Measurements on Li (Im-3m) find a work function of 2.93 eV. With DFT (PBE), we obtain for the (0001) surface of hcp Li in P63/mmc (5.1 Å film) a work function Φ of 3.4 eV.